First-principles data

Task: estimate the DFT-HSE06 result for Bi4 Ir4 S1 Te3 [R3].
Answer: formation energy from the elements -0.4 eV/atom

Task: estimate the DFT-r2SCAN result for a neutral yttrium self-interstitial (Y_i) in Ge6 Ir4 Y1 [I-42m] (periodic cell with 33 atoms).
Answer: maximum host-atom displacement 0.505 angstrom

Task: estimate the DFT (LDA) result for a neutral vacancy on the aluminum sublattice (V_Al) (site 1 of 4) in Al1 Ga1 P2 [C2] (32 atoms per supercell, pure elements as reference) (remark: doubtful: it includes the strain energy of another functional's geometry).
Answer: energy of formation 5.0 eV

Task: estimate the DFT-PBEsol result for In4 N2 P1 Sb1 [Cm].
Answer: average volume per atom 22 A^3/atom

Task: estimate the DFT-PBEsol result for Hf3 Pd2 Ru1(110) surface [P4/mmm] (6.8-Å-thick slab).
Answer: near-Fermi-level density of states (DOS, window half-width ≈ 0.2 eV) 0.806 states/eV per atom

Q: What does MS0 give for As1 S1 Zr1(100) surface [Immm] (3.6-Å-thick slab)?
A: The near-Fermi-level density of states (DOS, window half-width ≈ 0.2 eV) is 0.107 states/eV per atom.

Q: What does TPSS give for Mg6S5Se [C222]?
A: The me* is 0.26 m_0.

Q: What does DFT-r2SCAN give for ZrPd2Cu [Pmmn]?
A: The near-Fermi-level density of states (DOS, window half-width ≈ 0.2 eV) is 0.386 states/eV per atom.

Q: What does DFT-r2SCAN give for B2 Ba1 O6 Sc1 [R-3]?
A: The near-Fermi-level density of states (DOS, window half-width ≈ 0.4 eV) is 0.440 states/eV per atom.

Task: estimate the DFT-r2SCAN result for Ba1 O2 S1 Sn1 [P4/mmm].
Answer: average volume per atom 18 A^3/atom

Task: estimate the PBEsol+DMFT result for Hf2 Ni1 Pd1 Si2 [R3m].
Answer: largest paramagnetic-state d-shell local moment at long times 0.000 Bohr magnetons and instantaneous d-shell moment (maximum over sites) 1.022 Bohr magnetons

Task: estimate the DFT-HSE06 result for chlorine incorporated on the selenium sublattice (Cl_Se) (site 1 of 2) in epsilon-InSe [P-6m2] (site fraction 1/16) (remark: doubtful).
Answer: theoretical largest Eg near the Fermi energy 0.862 eV, cell spin magnetic moment 0.000 Bohr magnetons and max. atomic spin moment ms 0.000 Bohr magnetons
When undoped InSe (P-6m2) is measured, the band gap is 1.31 eV (4 K, near-band-edge photoluminescence peak).

Task: estimate the revM06 result for Ca1 Mg1 O8 S2 [P-3m1].
Answer: theoretical largest Eg near the Fermi energy 9.726 eV and theoretical energy separation between the highest filled and lowest empty states 9.726 eV

Task: estimate the DFT (LDA) result for Te4As3PS2 [Cm].
Answer: average volume per atom 24 A^3/atom

Task: estimate the DFT-HSE06 result for Ag5 F4 S1(100) surface [I4/m] (7.8-Å-thick slab).
Answer: vacuum work function 6.0 eV

Task: estimate the DFT-PBEsol result for vanadium incorporated on the cadmium sublattice (site 1 of 6) in Cd6 Mg1 Te7 [R3m] (site fraction 1/18) (remark: doubtful: the moment doesn't fit the electron count, so bands are partly filled on this k-mesh).
Answer: theoretical largest Eg near the Fermi energy 0.377 eV and theoretical energy separation between the highest filled and lowest empty states 0.000 eV